According to PW91, alpha-cristobalite silica (-1% biaxial strain parallel to (100)) has a calculated direct band gap of 5.580 eV. When unstrained SiO2 (P42/mnm) is measured, the optical gap is 8.75 eV (single crystal, 290 K, optical absorption threshold).
At the PBE+D3(BJ) level, hexagonal S2 Se2 Sn1 W1 (P-6m2, no. 187) shows a calculated density of 6.997 g/cm³, an avg. NN distance rNN of 2.610 Å, a length of lattice vector a of 3.307 Å, a length of lattice vector c of 13.14 Å and a mean Sn-site bond distance (CN = 6) of 2.777 Å.
At the RPBE level, cubic Ba2 O6 Ru1 Zr1 (Fm-3m, no. 225) shows a DOS within ~0.2 eV of EF of 0.281 states/eV per atom, an electron spin polarization in an energy window around EF of -99.53 % and a largest on-site spin moment of 1.112 Bohr magnetons.
At the r2SCAN meta-GGA level, monoclinic As1 Cl8 Ta1 (P2, no. 3) (fixed SbTaCl8 cell) shows a calculated VBM–CBM gap of 2.66 eV.
According to DFT (PBEsol), orthorhombic Hf1 Pd1 Si1 W1 (Pmmm, no. 47) (fixed HfWSiGe cell) has a DOS within ~0.2 eV of EF of 0.604 states/eV per atom and an average Fermi velocity of 3.421 10⁵ m/s.
At the LDA (VWN) level, CrB-type YbSi (Cmcm) shows an average Fermi velocity of 1.071 10⁵ m/s.
According to r2SCAN meta-GGA, monoclinic Hf1 N5 Ti3 V1 (Cm, no. 8) (ε_biax = +2% in the (100) plane, all other strains zero) has an avg. NN distance rNN of 2.087 Å, a min. Hf–1NN distance of 2.141 Å and a largest Hf–ligand distance in the first coordination shell of 2.236 Å.
At the DFT (PBE) level, HfTiNb2N4 (P2/m) (remark: doubtful: it includes the strain energy of another functional's geometry) shows a ΔEf of -1.34 eV per atom.